Computed values

| compound | space group | system | method | result | lab value |
|---|---|---|---|---|---|
| Ba₃Nb₂Mo₂O₁₂ | I-42d | double counting: following, bands: r2scan, kelvin: 600 | r2SCAN+DMFT at 600 K | percentage of magnetic-ion-derived states at the poorer edge of the DMFT gap Eg, reported as 0 if Eg is zero or set by a wide band 0.00 % | - |
| Zr₂PON | Pnnm | - | r2SCAN+rVV10 | calculated bandgap energy 0.19 eV | - |
| Mn₂Ga₆P | P4/mmm | - | DFT (r2SCAN) | crystallographic density Dx 4.87 g/cm^3; decomposition energy (negative if stable) 402 meV per atom; crystal binding energy relative to isolated atoms 2.83 eV per atom; DOS(EF) 0.30 per eV per atom | - |
| TiRu₂ | Cm | - | DFT (r2SCAN) | volume per atom 14.1 Å^3/atom | - |
| CsLaAu₄ | P4/nbm | - | a learned potential, on a structure that the potential relaxed and DFT didn't | equilibrium volume V0 from ML force field relaxation only (no DFT relaxation) 26.88 Å^3/atom; formation energy from a machine-learning potential on its own relaxed structure without DFT relaxation -0.262 eV per atom; MLIP energy above competing phases (MLIP-relaxed structure, no DFT relaxation) 249 meV per atom | - |
| TaVGe₂ | Immm | - | DFT (r2SCAN) | volume per atom 15.3 Å^3/atom | - |
| BaCuFeF₆ | P2₁/c | - | r2SCAN+U | crystallographic density Dx 5.01 g/cm^3; decomposition energy (negative if stable) 74 meV per atom | - |
| MgHgSe₂ | I-42d | - | r2SCAN+rVV10 | volume per atom 27.4 Å^3/atom | - |
| zinc germanium phosphide | P-4m2 | temperature: 300 | Boltzmann equation in PET-MAD, on a structure that the potential relaxed and DFT didn't | proportion of lattice thermal conductivity due to interband phonon tunnelling at room temperature (Boltzmann transport, machine-learned interatomic potential) 0.13 %; 4-phonon scattering normalised by total scattering for heat-transporting modes at room temperature (phonon Boltzmann equation, MLFF) 12.3 %; κ-weighted median phonon MFP (MLIP, BTE, 300 K) 472.4 nm; BTE-calculated a-axis lattice thermal conductivity κL at room temperature using a machine learning potential (MLP) 51.61 W/(m·K); bb component of the lattice thermal conductivity tensor at room temperature (BTE with MLIP force constants) 51.61 W/(m·K); c-axis lattice thermal conductivity at room temperature from the Boltzmann transport equation with a machine-learned potential 46.43 W/(m·K) | ZnGeP2 (I-42d): thermal conductivity 35 W/(m K) (in the basal plane, 300 K), thermal conductivity 36 W/(m K) (along c, 300 K) |
| CoIBr | Cc | - | r2SCAN+U | formation energy from the elements -0.50 eV per atom | - |
| magnesite (magnesium carbonate) | - | - | r2SCAN+U | formation energy from the elements -2.30 eV per atom | formation enthalpy -1096 kJ/mol (298 K) |
| Sc₂SnO₅ | Cc | - | r2SCAN+rVV10 | volume per atom 12.2 Å^3/atom | - |
| Zr5GaBi2 | Cmcm | - | r2SCAN+rVV10 | formation energy from the elements -0.54 eV per atom | - |
| Tl₃LuCd₄Zn₆Mn₂Sc₂S₁₈ | P-3m1 | - | DFT (r2SCAN) | crystallographic density Dx 4.94 g/cm^3; decomposition energy (negative if stable) 29 meV per atom; crystal binding energy relative to isolated atoms 3.68 eV per atom; DOS(EF) 0.00 per eV per atom | - |
| CuIrO3 | P2/m | - | DFT (r2SCAN) | formation energy from the elements -0.79 eV per atom | - |
| (201)-oriented TcRu₃ surface | Pmmn | - | DFT (r2SCAN) | surface formation energy 3.10 J m-2 | - |
| HfTi₃O₅ | P1 | - | r2SCAN+U | crystallographic density Dx 6.58 g/cm^3; decomposition energy (negative if stable) 142 meV per atom | - |
| FeIr2B | P63/mmc | (10-12) surface | DFT (r2SCAN) | surface formation energy 2.32 J m-2 | - |
| titanium triselenide | P2₁/m | - | r2SCAN+rVV10 | net spin moment 0.00 μ_B/atom | - |
| ScMo2N3 | Cm | - | DFT (r2SCAN) | crystallographic density Dx 7.40 g/cm^3; decomposition energy (negative if stable) 11 meV per atom; crystal binding energy relative to isolated atoms 6.02 eV per atom | - |
| YRhOsS₅ | P6₃mc | - | r2SCAN+rVV10 | crystallographic density Dx 5.82 g/cm^3; decomposition energy (negative if stable) 346 meV per atom; crystal binding energy relative to isolated atoms 5.08 eV per atom; DOS(EF) 0.39 per eV per atom | - |
| MgAl₃O | P4/mmm | - | DFT (r2SCAN) | volume per atom 14.4 Å^3/atom | - |
| CoZn₂In | Pmmn | - | r2SCAN+rVV10 | calculated bandgap energy 0.00 eV | - |
| Al₅BiP₄ | Pna2₁ | - | r2SCAN+rVV10 | volume per atom 22.2 Å^3/atom | - |
| BaCu₂O₃ | I4₁/amd | - | r2SCAN+U | spin-spiral energy gain over the lowest collinear state 1.0 meV per magnetic atom; spin-spiral rotation angle per unit length 348 ° per nm; spin-spiral wavelength λ 10 angstrom; departure from collinearity between the closest mutually rotated neighbouring moments in the spiral 71 degrees | - |
| Ba₆Si₂OS | C2/m | - | r2SCAN+rVV10 | net spin moment 0.00 μ_B/atom | - |
| Sr₃Y₂P₄ | Pmc2₁ | - | DFT (r2SCAN) | volume per atom 27.0 Å^3/atom | - |
| (10-11)-oriented Ni₂Pd₃ surface | P-3m1 | - | DFT (r2SCAN) | work function 4.87 eV | - |
| VMo₂MnB₈ | R3m | - | DFT (r2SCAN) | volume per atom 8.4 Å^3/atom | - |
| Al₂RhSe₅ | C2/m | - | r2SCAN+rVV10 | calculated Eg^dir 1.06 eV | - |
| SrGa₂GeSiO₈ | P2₁/c | - | DFT (r2SCAN) | modulus of rigidity 33 GPa; elastic modulus (E) 85 GPa | - |
| (100)-oriented Mn₂Ni surface | Pnma | - | DFT (r2SCAN) | surface formation energy 2.10 J m-2 | - |